Computed values

Crystal; Symmetry; System; Method; Remark; Result; observed
Ge1 In1 Te3; P-31m; -; Boltzmann equation in the hybrid HSE06+D3; relaxed again to a c axis 8% shorter than its try's; "ratio of the best direction's lattice thermal conductivity to the worst's at 300 K by the Boltzmann equation in HSE06 2.17; share of the lattice thermal conductivity that is tunnelling between modes at 300 K by the Boltzmann equation in HSE06 7.32 %; mean width of the phonons, as a share of their frequency, at 300 K by the Boltzmann equation in HSE06 3.09 %; lattice thermal conductivity in its worst direction at 300 K by the Boltzmann equation in HSE06 0.92 W/(m K); mean lattice thermal conductivity in HSE06 at 300 K 1.64 W/(m K)"; Ge1 In1 Te3 (R-3): thermal conductivity 1.083 W/(m K) (polycrystal, 300 K, less the electrons' part, total conductivity less the Wiedemann-Franz electronic part)
Ta1 W2; Fmmm; -; r²SCAN+rVV10; -; "ratio of the second-greatest to the greatest of the three principal plasma energies 0.98; share of sunlight that a flat surface absorbs 36 %; transmittance of daylight through a film 10 nm thick 21 %; plasmonic quality −ε1/ε2 at 1064 nm 0.55; reflectance at 1064 nm 71 %; contrast of the reflectance between polarisations at 1064 nm 2 points"; -
Ti2TaCo; Fm-3m; -; r²SCAN+rVV10; -; volume 15.1 Å³/atom; -
Co2 Ge3 O8; Pmn21; -; HSE06, on the structure from r²SCAN, of the electrons alone, at long wavelengths; -; "refractive index 1.941; birefringence 0.100"; -
Ge3SiO8; P3221; -; HSE06; -; theoretical band gap 5.85 eV; -
In1 Se2; P21/c; -; r²SCAN+rVV10; -; "lattice thermal conductivity along a at 300 K by the Boltzmann equation in r2SCAN 0.67 W/(m K); lattice thermal conductivity along b at 300 K by the Boltzmann equation in r2SCAN 3.06 W/(m K); lattice thermal conductivity along c at 300 K by the Boltzmann equation in r2SCAN 1.52 W/(m K); free path beyond which half of the heat is carried at 300 K by the Boltzmann equation in r2SCAN 15.5 nm; mean lattice thermal conductivity with one isotope of each element at 300 K by the Boltzmann equation in r2SCAN 1.75 W/(m K); share of the heat-carrying phonons' scattering that is by four-phonon collisions at 300 K by the Boltzmann equation in r2SCAN 11.1 %"; -
Fe1 Mn3; Pmmm; -; r²SCAN; -; "shear modulus 55 GPa; Young's modulus 136 GPa"; -
CuPt-type PdAg; -; -; r²SCAN; -; "density 11.14 g/cm³; energy above competing phases -10 meV/atom; cohesive energy 3.55 eV/atom; states at Fermi level 0.48 per eV per atom"; -
TmIrSn; P-62m; -; r²SCAN; 4f moments left out; magnetic moment 0.00 μB/atom; -
Bi2 Na4 O5; P-1; -; a photodiode's simulation (drift-diffusion, with HSE06's gap and AMSET on r²SCAN's bands); -; "photodiode bandwidth 0.45 GHz; bandwidth-efficiency product 0.45 GHz; saturation current density 26.6 A/cm²; quantum efficiency at 248 nm 100 %"; -
Ga2 Pb1 Te4 (011) surface; Cccm; -; r²SCAN+rVV10; -; surface energy 0.28 J/m2; -
F4 K3 Nb8 O10; P4mm; -; r²SCAN; -; "density 4.87 g/cm³; energy above competing phases 33 meV/atom; cohesive energy 6.06 eV/atom; states at Fermi level 0.23 per eV per atom"; -
As1 Cd1 Sb1; R3m; -; r²SCAN; -; "width of the hyperbolic range of photon energy 0.00 eV; chroma C* 8; lightness L* 86; redness a* 1; yellowness b* 8; least plasma energy over polarisations 5.98 eV"; -
Rb2 S3 Si1; C2/m; -; r²SCAN+rVV10; -; magnetic moment 0.00 μB/atom; -
AsTe3; R-3m; -; r²SCAN+rVV10, with independent particles; -; "film's extinction coefficient k at 193 nm 0.43; film's refractive index n at 193 nm 1.66; thickness for an optical density of 3 at 193 nm 247 nm"; -
rhombohedral Bi2Te3; R-3m; -; HSE06; -; "theoretical least direct gap 1.16 eV; theoretical band gap with spin-orbit coupling 0.09 eV; density 7.31 g/cm³; energy above competing phases -59 meV/atom"; smallest direct gap 0.18 eV, band gap 0.13 eV (298 K), density 7.5 g/cm³ (solid at its melting point)
Hf3 N1 Pt1 (130) surface; Cmcm; -; r²SCAN; -; surface energy 1.93 J/m2; -
ordered SnTe0.25S0.75; Pm; -; r²SCAN; -; magnetic moment 0.00 μB/atom; -
C4 Ti1 V3; I4/mmm; -; r²SCAN; -; "root-mean-square Fermi velocity 4.22 10⁵ m/s; plasma frequency along a 5.46 eV; plasma frequency along b 5.46 eV; plasma frequency along c 4.24 eV"; -
Fe2 Zn1 (01-11) surface; P-3m1; -; r²SCAN+rVV10; -; surface energy 2.17 J/m2; -
Fe1 Si2 Ti2; C2/m; -; r²SCAN+rVV10, from the optical spectrum; -; plasma energy of the free electrons 1.98 eV; -
N2 Ru1 Sr2; I4/mmm; -; r²SCAN; -; "density 5.25 g/cm³; energy above competing phases 59 meV/atom; states at Fermi level 0.12 per eV per atom"; -
Mg3 O6 W1; R-3; temperature: 300, grain: 20; Boltzmann equation in r²SCAN+U; -; "mean lattice thermal conductivity at 300 K by the Boltzmann equation in r2SCAN+U 3.67 W/(m K); lattice thermal conductivity in its worst direction at 300 K by the Boltzmann equation in r2SCAN+U 3.40 W/(m K); ratio of the best direction's lattice thermal conductivity to the worst's at 300 K by the Boltzmann equation in r2SCAN+U 1.12; mean width of the phonons, as a share of their frequency, at 300 K by the Boltzmann equation in r2SCAN+U 3.73 %; share of the lattice thermal conductivity that is tunnelling between modes at 300 K by the Boltzmann equation in r2SCAN+U 21.58 %; mean lattice thermal conductivity in r2SCAN+U at 300 K in grains of 20 nm 2.13 W/(m K)"; -
Pd4 Pr1 Sb2 (201) surface; P42/mnm; -; r²SCAN; -; work function 4.24 eV; -